Calculated properties

ScAu5 (space group P4/mmm) | HSE06 | computed bandgap energy 0.0 eV
TiP₂O₆F₂ (space group P3̄) | rVV10 | computed bandgap energy 3.0 eV
InSbS₂ (space group P4/mmm) | HSE06 | computed bandgap energy 0.0 eV
TaTi₂Ru (space group P4/mmm), lattice fixed to that of ZrTi₂Ru | HISS | computed bandgap energy 0.0 eV
MgZn5S4Te2 (space group Cm) | LDA | computed bandgap energy 0.8 eV
SrLaAuSTe₂ (space group Cmcm), +1.6% equibiaxial strain in (001), other strain components zero | HSE06 | computed bandgap energy 1.4 eV
RbScGeCl6 (space group P312), -1.5% biaxial strain in the (10-10) plane | evGW0@r2SCAN | computed bandgap energy 6.3 eV
ordered In₀.₇₅Ga₀.₂₅P (space group Pmm2), lattice fixed to that of In₃GaAs₄ | HISS+SOC | computed bandgap energy 1.2 eV [expt.: In0.75Ga0.25P (P63mc): band gap 1.6 eV (nanostructure, 10 K, photoluminescence assigned to band-to-band emission)]
LiLu₂TaO₆ (space group P2₁/c) | DD-r2SCANH | computed bandgap energy 6.9 eV
InAl₅AsSb₅ (space group P3m1), biaxially strained by +3% in the (112̄0) plane | HISS | computed bandgap energy 1.1 eV
Al₂BP₃ (space group P3m1), P = 1.5 GPa | PBE0 | computed bandgap energy 2.4 eV
ordered MgSe₀.₅Te₀.₅ (space group R3̄m), P = 1 GPa | SCAN | computed bandgap energy 1.0 eV
ordered Hg₀.₂₅Zn₀.₇₅S (space group R3m) | r2SCAN | computed bandgap energy 1.2 eV
HfCuSi2 (space group P4/nmm) | MS-B86bl | computed bandgap energy 0.0 eV
Al₂GeO₅ (space group Cmcm) | DSH | computed bandgap energy 7.9 eV
PbSbNO₂ (space group Ima2) | r2SCAN | computed bandgap energy 0.4 eV
La₂Ti₄Pd₃Rh (space group Amm2) | r2SCAN | computed bandgap energy 0.0 eV
fluorite CaF₂ | HSE06 | computed bandgap energy 9.4 eV [expt.: band gap 12.0 eV]
CsMgSbBr₆ (space group P312), P = 3 GPa | HSE06 | computed bandgap energy 3.4 eV
Zr₄CN (space group I4̄m2), lattice fixed to that of Ti₄CN | OFR2 | computed bandgap energy 0.0 eV
InGa₂N₂As (space group P3m1), P = 10 GPa | PBEsol | computed bandgap energy 0.0 eV
Pd₂In₃ (space group P3̄m1) | HSE06 | computed bandgap energy 0.0 eV
In₄P₃Bi (space group P4̄3m) | r2SCANh | computed bandgap energy 0.3 eV
ordered In₀.₆Ga₀.₄As₀.₈Sb₀.₂ (space group R3m), P = 3 GPa | optB88-vdW | computed bandgap energy 0.0 eV